Computed values

Within DFT-PBEsol, Cd₄HgS₄Te [Imm2] (+2% biaxial strain parallel to (001), zero out-of-plane strain) (remark: without LO-TO splitting) is found to have a highest-frequency Γ mode without LO–TO splitting of 255 cm⁻¹.
TiW₂O₈ [P-3m1] was studied in HISS, where its theoretical direct band gap equals 4.830 eV.
Within DFT (r2SCAN), Au₂ZnSiS₄ [I-42m] is found to have a wavenumber of the lowest-lying optical phonon at the Brillouin zone centre (negative if imaginary) of -58.54 cm⁻¹.
NaCuHgSnSe₄ [I-4] ((110) plane strained biaxially by -2.4%) was studied in hybrid DFT (HSE06), where its V/N equals 27.0 Å³ per atom.
AlGa₃Te₄ [Pm-3m] was studied in DFT (LDA), where its near-Fermi-level density of states (DOS, window half-width ≈ 0.4 eV) equals 0.371 states/eV per atom and its frequency of the highest optical mode at Γ in the computed cell equals 149.5 cm⁻¹.
P [Amm2] (+2% biaxial strain in the (001) plane, other dimensions held) was studied in HSE06+D3(BJ), where its theoretical band gap equals 1.68 eV. In the lab, unstrained P (orthorhombic black phosphorus (A17), Cmce) shows a band gap of 0.35 eV.
4H-ZnS (-1% strain applied along the [0001] axis) was studied in BEEF-vdW, where its theoretical band gap equals 2.14 eV. Measurements on unstrained ZnS (4H, P63mc) find a band gap of 3.85 eV.
Within DFT-PBEsol, LaAuTe₂ [C2/m] is found to have a wavenumber of the lowest-lying optical phonon at the Brillouin zone centre (negative if imaginary) of -33.55 cm⁻¹.
Al₃PAsSb [Cm] (1.5 GPa) was studied in DD-RSH-CAM, where its theoretical direct band gap equals 1.440 eV.
Within DFT-PBEsol, LiLa₂O₃H [Immm] is found to have a cell parameter a of 3.535 angstrom, a lattice constant b of 3.739 angstrom, a cell parameter along the c axis of 12.78 angstrom, a mass density of 6.561 g/cm³ and a mean nearest-neighbor separation of 2.100 angstrom. As measured, it has a = 3.572, b = 3.764, c = 12.979 Å (on the paper's own axes) and a density of 6.4 g/cm³ (orthorhombic, approximate value).
NiO₂ [P6₃mc] ((0001) plane strained biaxially by +0.75%) was studied in r2SCAN+D3(BJ), where its strain energy per atom equals 1.548 meV atom⁻¹ and its mean in-plane stress (negative in compression) equals 3.379 GPa.
CdPbF₆ [R-3] was studied in DFT (r2SCAN), where its theoretical band gap equals 3.07 eV.
Within r2SCAN+D3(BJ)-ATM, Rb2PdF3Cl [Amm2] (remark: without LO-TO splitting) is found to have a highest-frequency Γ mode without LO–TO splitting of 510 cm⁻¹.
TiAuIn₂ [P4/mmm] (-3.6% strain applied along the [001] axis) was studied in HSE12s+SOC, where its V/N equals 18.8 Å³ per atom.
Within DFT-PBEsol, NbMo₅Ir₂ [P-4m2] is found to have an elastic constant C33 of 513.6 GPa, an elastic constant C44 of 87.20 GPa, a ν_VRH of 0.323, an isotropic aggregate VP of 5.889 km/s, an aggregate shear-wave velocity VS of 3.013 km/s and a Debye temperature from elastic constants of 404.6 K.
Na₂SICl₃Br₂ [Fmm2] was studied in MACE-MPA-0+D3(BJ) (machine-learned potential) (remark: doubtful: it relaxed to a cell whose proportions differ from the given one's by over 8%), where its ΔEf equals -0.93 eV/atom.
SiSnO₄ [Cmmm] was studied in hybrid DFT (HSE06), where its theoretical band gap equals 4.15 eV.
Within DFT-PBEsol, ZnTiO3 [P-1] is found to have a low-frequency dielectric constant of 16.6. In the lab, ZnTiO3 (R-3) shows a static permittivity of 21 (ceramic, microwave frequency).
Within DFT (r2SCAN), InGaAl2Sb4 [C2/m] is found to have a B0 of 60 GPa.
Within PET-OMat-S (machine-learned potential), PbSiGe₂ [C2/m] (+1% strain applied along the [010] axis) is found to have a V/N of 27.2 Å³ per atom.
TiSe [P6₃/mmc] (+1% strain applied along the [0001] axis) was studied in hybrid DFT (HSE06), where its theoretical band gap equals 0.00 eV.
Within PET-OMat-S+D3(BJ) (machine-learned potential), RbTaSe₂ [P-6m2] is found to have a wavenumber of the lowest-lying optical phonon at the Brillouin zone centre (negative if imaginary) of 77.10 cm⁻¹.
Within DFT-PBEsol, CsRbLiInH₆ [P3m1] ((0001) plane strained biaxially by -1.6%) is found to have a strain energy per atom of 1.290 meV atom⁻¹ and a mean in-plane stress (negative in compression) of -0.821 GPa.
Within PET-OMat-S (machine-learned potential), Mn₅Pt [Cmmm] is found to have a ΔEf of -0.12 eV/atom.